## BN (Fmm2), under biaxial strain of -1.5% in the (010) plane
rev-vdW-DF2 results
volume per atom: 8.7 A^3/atom
observed: unstrained BN (F-43m): volume 5.91 Å³/atom (diffraction)

## Ge4Si (Imma), +3% biaxial strain in the (001) plane, other dimensions held
PBEsol results
average in-plane stress (tensile positive): 4.406 GPa

## CuF (P63/mmc)
r²SCAN results
remark: doubtful
electronic DOS in a window of about ±0.2 eV centered on the Fermi energy: 0.390 states/eV per atom

## FeZn13 (C2/m)
r2SCAN+rVV10 results
electronic DOS in a window of about ±0.4 eV centered on the Fermi energy: 0.278 states/eV per atom

## RbW2O6 (Fm-3m), -3% biaxial strain in the (001) plane
PBEsol results
density: 8.216 g/cc
average distance from each atom to its closest neighbor: 1.986 Å
min. O–1NN distance: 1.882 Å
longest O bond length in the first coordination shell: 1.958 Å
strain component in the direction normal to (001): 0.915 %

## MnCoTe2 (Pmma), under biaxial strain of -3% in the (001) plane
AM05 results
electronic DOS in a window of about ±0.2 eV centered on the Fermi energy: 0.833 states/eV per atom
spin polarisation near the Fermi level: 0.37 %
largest local spin magnetic moment μ_spin: 2.418 μ_B

## tetragonal PbTiO3 (P4mm)
PBEsol results
remark: without LO-TO splitting
highest Γ-point phonon frequency: 654 cm-1
observed: highest zone-centre phonon 626.8 cm⁻¹ (tetragonal perovskite, ceramic, 300 K, unpolarised Raman)

## Hf3Cr2In3 (P63/mcm)
PBE results
magnetic moment: 0.00 Bohr magnetons per atom

## K2PbSnBr6 (P4/mmm), at 0.5 GPa
PET-OMAD-S (machine-learned potential) results
volume per atom: 38.0 A^3/atom

## Al4SbPAs2 (Pm), under biaxial strain of -2% in the (001) plane
PBE results
volume per atom: 23.7 A^3/atom

## alpha-SnCN2H5I3 (Amm2), -1.5% uniaxial deformation along [010]
mBJ results
orientationally averaged effective hole mass (harmonic average): 0.146 m₀

## CaTaO3 (Pm-3m)
PBEsol results
density: 7.050 g/cc
average distance from each atom to its closest neighbor: 2.159 Å
length of lattice vector a: 3.987 Å
average of the 12 shortest interatomic distances from the Ca site: 2.819 Å

## CuAu-I ordered InGaAs2 (P-4m2), +3% uniaxial strain along [110], other dimensions held
PET-MAD-S 1.6 (machine-learned potential) results
remark: without LO-TO splitting
highest Γ-point phonon frequency: 232 cm-1

## half-Heusler TaFeSb
SevenNet-l3i5 (machine-learned potential) results
remark: without LO-TO splitting
highest Γ-point phonon frequency: 207 cm-1

## Zn3SSe2 (I-4m2), -2% uniaxial strain along [001]
PBEsol results
volume per atom: 21.2 A^3/atom

## HgCd2S2Se (P3m1)
PBEsol results
remark: without LO-TO splitting
highest Γ-point phonon frequency: 286 cm-1